crystal, observed, theory, remark, highest phonon wavenumber at q = 0 (without LO–TO splitting) [cm^-1]
cubic GaAs, highest zone-centre phonon 268.2 cm⁻¹ (far-infrared ellipsometry), GFN1-xTB (tight binding), without LO-TO splitting, 213